## AlB2-type NbB2 in P6/mmm, +2% uniaxial strain along [11-20]
GGA-PBE results
mean atomic volume: 9.5 A^3/atom

## AlBP₂ in P3m1, -3% [11̄00] uniaxial strain
LDA results
mean atomic volume: 15.1 A^3/atom

## AlTa in P3̄m1
PET-OMAD-S (machine-learned potential) results
mean atomic volume: 16.9 A^3/atom

## hcp yttrium, at a pressure of 3 GPa
PW91 results
mean atomic volume: 30.5 A^3/atom
lab value: Y (P63/mmc) at ambient pressure: volume 33.18 Å³/atom (diffraction)

## Ga₃InSb₄ in P4̄m2
LAK results
mean atomic volume: 32.4 A^3/atom

## RbO₃F in R3m
revPBE+D3(BJ) results
mean atomic volume: 20.6 A^3/atom

## HgCd₃Te₄ in P4̄3m
Stillinger-Weber (force field) results
mean atomic volume: 33.9 A^3/atom

## brucite (MgH₂O₂), +2% (0001) biaxial strain
r²SCAN+rVV10 results
mean atomic volume: 8.0 A^3/atom
lab value: unstrained MgH2O2 (P-3m1): volume 8.15 Å³/atom (diffraction)

## Al₃InP₄ in P4̄3m
GGA-PBE results
mean atomic volume: 22.1 A^3/atom

## half-Heusler NiYSb, at a pressure of 4.5 GPa
BLYP results
mean atomic volume: 21.5 A^3/atom
lab value: NiYSb (F-43m) at ambient pressure: volume 20.96 Å³/atom (diffraction)

## rock-salt barium monosulfide
GGA-PBEsol results
mean atomic volume: 31.9 A^3/atom
lab value: volume 32.58 Å³/atom (diffraction)

## β1-AlCu₃, at a pressure of 15 GPa
GGA-PBEsol results
mean atomic volume: 11.0 A^3/atom